Computed values

[HSE] K2SnSeTe [P2_1/m, #11]: directional harmonic mean hole mass ⟨1/m_h*⟩⁻¹ = 0.418 m_0
[r²SCAN] CrN2 [P-6m2], neutral Cr vacancy, 36-atom cell, N-rich (remark: doubtful): defect formation energy = 5.38 eV
[GAM] MnCoAl2 [Fm-3m, #225], neutral vacant Co site, supercell size: 32 atoms, reference: pure elements (remark: doubtful: it includes the strain energy of another functional's geometry): defect formation energy = 3.10 eV
[GGA-PBEsol] ordered Cd0.5Zn0.5Se [Pmn2_1, #31]: K_0 = 58 GPa
[r²SCAN+rVV10] Ca2Pd6Sb [C2/m, #12]: density of states within about 0.2 eV of the Fermi energy = 0.452 states/eV per atom
[r²SCAN] (010) Cr2Fe surface [Fmmm, #69], 9.7 Å thick film (remark: doubtful: the cells may be in different spin or electronic states, so their differences needn't come from the stated change): average nearest-neighbor distance = 2.420 Å, minimum atomic pair distance r_min = 2.393 Å
[r²SCAN] (100) ordered Ta0.5Nb1.5C surface [Pmn2_1, #31], 9.2 Å thick film: average nearest-neighbor distance = 2.128 Å, height difference between the highest and lowest nuclei in the film = 7.723 Å, minimum atomic pair distance r_min = 2.050 Å
[r²SCAN] Ti3InS6 [R-3, #148]: unit cell dimension a = 5.932 Å, lattice parameter c = 22.89 Å, mass density = 3.219 g/cm3, average nearest-neighbor distance = 2.486 Å, minimum atomic pair distance r_min = 2.416 Å
[PET-OMat-S (machine-learned potential)] SrY2Al9 [R-3m, #166], neutral Y self-interstitial, supercell size: 48 atoms, reference: pure elements: defect formation energy = 2.54 eV
[HSE] Ir4Co6NiPtAl4 [Fmmm] (remark: doubtful: it includes the strain energy of another functional's geometry): formation enthalpy = -0.52 eV atom⁻¹
[HSEsol] (100) CaPdAgSi2 surface [I-4m2, #119], 6.3 Å thick film (remark: doubtful): density of states within about 0.2 eV of the Fermi energy = 0.441 states/eV per atom
[rVV10] Pb4SnS5 [C2/m, #12], neutral vacant S site (site 3 of 3), 30-atom supercell: calculated widest DOS gap near the Fermi level E_F = 0.239 eV, calculated energy separation between the highest filled and lowest empty states = 0.239 eV [experimental value: undoped Pb0.8Sn0.2S (alloy, Pnma): band gap = 1.22 eV (295 K, diffuse reflectance)]
[GGA-PBEsol] rock-salt gallium mononitride [Fm-3m, #225], substitutional Cd impurity at the Ga site, site fraction 1/27 (remark: doubtful): total magnetization of the cell = 0.553 μB, maximum site-projected spin moment = 0.043 μB
[HSE] B8 aluminum monophosphide (remark: doubtful: it includes the strain energy of another functional's geometry): formation enthalpy = -0.43 eV atom⁻¹ [experimental value: AlP (F-43m): formation enthalpy = -160 kJ/mol]
[HSE12s] Sr2P2O7 (distrontium diphosphate) [C2/m, #12]: calculated bandgap energy = 7.05 eV
[rev-vdW-DF2] Sc2TiGa9 [P4/mmm, #123], neutral vacant Ga site (site 2 of 4), supercell size: 24 atoms, reference: pure elements (remark: doubtful: it includes the strain energy of another functional's geometry): defect formation energy = 0.57 eV
[GGA-PBEsol] (100) BaRuP surface [P4/nmm, #129], 6.0 Å thick film: density of states within about 0.2 eV of the Fermi energy = 0.734 states/eV per atom
[r²SCAN] Ag9In2Bi [P4/mmm]: unit cell dimension a = 4.221 Å, lattice parameter c = 12.83 Å
[HSEsol] AlB2 (aluminium diboride) [P6/mmm, #191]: density of states within about 0.4 eV of the Fermi energy = 0.112 states/eV per atom
[r²SCAN] Cu3Co2Pt4 [C2/m, #12]: formation enthalpy = -0.13 eV atom⁻¹
[HSE] (100) Ta2Ru5As surface [Pbam, #55], 13.5 Å thick film (remark: doubtful: it includes the strain energy of another functional's geometry): E_surf = 2.86 J m⁻²
[PET-MAD-S 1.6+D3(BJ) (machine-learned potential)] PoSbBr [P3m1, #156]: formation enthalpy = -0.44 eV atom⁻¹
[LDA] chalcopyrite zinc silicon nitride: calculated widest DOS gap near the Fermi level E_F = 3.255 eV, calculated energy separation between the highest filled and lowest empty states = 3.255 eV
[r²SCAN] MnCoGa2 [I4/mmm], Cd substituting for Ga, 1 in 16 (remark: doubtful: it relaxed to a cell whose proportions differ from the given one's by over 8%): substitution energy = 1.06 eV